Calculations on Cd4Hg2SSe5 (P3m1) (uniaxially strained by -0.5% along [0001]) with LDA yield an average volume per atom of 26.7 A^3/atom.
Calculations on PbCdS2 (Cm) (at 1.5 GPa) with r²SCAN+rVV10 yield an average volume per atom of 22.9 A^3/atom.
Calculations on SnSi2Ge3 (C222) (-2% isotropic strain within the (001) plane) with PET-OMat-S (machine-learned potential) yield an average volume per atom of 23.7 A^3/atom.
Calculations on the yttrium lutetium tantalum oxide YLuTa2O8 (P2) (3 GPa) with MACE-MPA-0+D3(BJ) (machine-learned potential) yield an average volume per atom of 11.9 A^3/atom.
With LDA, we obtain for O1-NiO2 an average volume per atom of 9.2 A^3/atom.
With PET-MAD-S 1.6 (machine-learned potential), we obtain for Al4AsSb3 (P-4m2) an average volume per atom of 27.8 A^3/atom.
With GFN1-xTB (tight binding), we obtain for the aluminum indium phosphide Al3InP4 (P-43m) an average volume per atom of 22.7 A^3/atom.
Calculations on the lanthanum arsenide LaAs (P63/mmc) (1 GPa) with PBEsol yield an average volume per atom of 28.7 A^3/atom. In the lab, LaAs (Fm-3m) at ambient pressure shows a volume of 29.09 Å³/atom (diffraction).
With PET-OMat-S (machine-learned potential), we obtain for PbGe15 (P3m1) an average volume per atom of 25.1 A^3/atom.
Calculations on the sodium copper oxide NaCuO (I4/mmm) (uniaxially strained by -1.5% along [100]) with PBE yield an average volume per atom of 15.6 A^3/atom. In experiments on unstrained NaCuO (I4/mmm), the volume is 15.27 Å³/atom (diffraction).
Calculations on wurtzite InSb (P63mc) with AM05 yield an average volume per atom of 35.4 A^3/atom. Experimentally, InSb (F-43m) has a volume of 34.12 Å³/atom (diffraction).
With rev-vdW-DF2, we obtain for Ge2SbGaTe5 (P3m1) (-1.5% isotropic strain within the (0001) plane) an average volume per atom of 28.0 A^3/atom.
Calculations on the lanthanum lutetium oxide LaLuO3 (R-3c) (16 GPa) with MACE-MPA-0 (machine-learned potential) yield an average volume per atom of 13.4 A^3/atom.
With AM05, we obtain for CdHgS2 (Cm) (-0.5% uniaxial strain along [100]) an average volume per atom of 25.4 A^3/atom.
With r2SCAN, we obtain for SnSi5C6 (P3m1) (1.5 GPa) an average volume per atom of 11.2 A^3/atom.
With SevenNet-l3i5 (machine-learned potential), we obtain for the hafnium zirconium oxide HfZr4O10 (R-3m) (6 GPa) an average volume per atom of 11.0 A^3/atom.
Calculations on Ni3Zn2Al intermetallic (P4/mmm) (uniaxially strained by +1.2% along [110]) with PBE yield an average volume per atom of 12.1 A^3/atom.
Calculations on wurtzite InAs (P63mc) (-3% isotropic strain within the (0001) plane) with GFN1-xTB (tight binding) yield an average volume per atom of 27.1 A^3/atom. In the lab, unstrained InAs (F-43m) shows a volume of 27.79 Å³/atom (diffraction).
With WC, we obtain for the cadmium zinc sulfide CdZnS2 (Pmn21) an average volume per atom of 21.8 A^3/atom.
With vdW-DF-cx, we obtain for B2 RuGa (Pm-3m) an average volume per atom of 13.7 A^3/atom. Measurements on it find a volume of 13.64 Å³/atom (diffraction).
Calculations on hexagonal MgB2 with PBEsol yield an average volume per atom of 9.5 A^3/atom. In experiments on it, the volume is 9.68 Å³/atom (diffraction).
With PBE+U, we obtain for LiCoSi2O6 (Cc) an average volume per atom of 13.2 A^3/atom.
With r2SCAN, we obtain for Sr2TiPbO6 (P4/mmm) an average volume per atom of 13.5 A^3/atom.
Calculations on cristobalite-type BAsO4 (I-4) (+3% isotropic strain within the (110) plane) with LDA yield an average volume per atom of 11.4 A^3/atom. Measurements on unstrained BAsO4 (I-4) find a volume of 11.26 Å³/atom (diffraction).